Ta4Cu2O11 [C2/c] was studied in DFT (r2SCAN), where its average volume per atom equals 12.3 Å3/atom. AcCeK2O4 [P2/m] was studied in r2SCAN+U, where its average volume per atom equals 19.1 Å3/atom. AlTa2HfC2 [P63/mmc] was studied in DFT (r2SCAN), where its average volume per atom equals 13.7 Å3/atom. Within DFT (r2SCAN), AlRh3Fe2 [Cmmm] is found to have an average volume per atom of 13.3 Å3/atom. Within DFT (r2SCAN), La2Au3InGa4 [P-4m2] is found to have an average volume per atom of 21.3 Å3/atom. PuUNa2N4 [P2/m] was studied in DFT (r2SCAN), where its average volume per atom equals 14.9 Å3/atom. Nb3MnTe6 [P6322] was studied in r2SCAN+rVV10, where its average volume per atom equals 25.3 Å3/atom. Within DFT (r2SCAN), Pd2CeGe [Pnma] is found to have an average volume per atom of 19.4 Å3/atom. Ga2IrNi9 [P4/mmm] was studied in DFT (r2SCAN), where its average volume per atom equals 11.3 Å3/atom. CuSr2O2Se [P4/mmm] was studied in DFT (r2SCAN), where its average volume per atom equals 17.7 Å3/atom. LaMoP2O8 [P-3m1] was studied in r2SCAN+U, where its average volume per atom equals 13.5 Å3/atom. Within r2SCAN+rVV10, PbBaNa2Br6 [R3] is found to have an average volume per atom of 33.5 Å3/atom. Sc6CP2 [P21/c] was studied in DFT (r2SCAN), where its average volume per atom equals 18.7 Å3/atom. Within r2SCAN+rVV10, MnCl6F2 [C2/m] is found to have an average volume per atom of 21.4 Å3/atom. VF3 [P21/c] was studied in r2SCAN+U, where its average volume per atom equals 12.4 Å3/atom. In the lab, VF3 (R-3c) shows a volume of 12.95 Å³/atom (diffraction). Zr4ZnGaN2 [P-6m2] was studied in DFT (r2SCAN), where its average volume per atom equals 16.2 Å3/atom.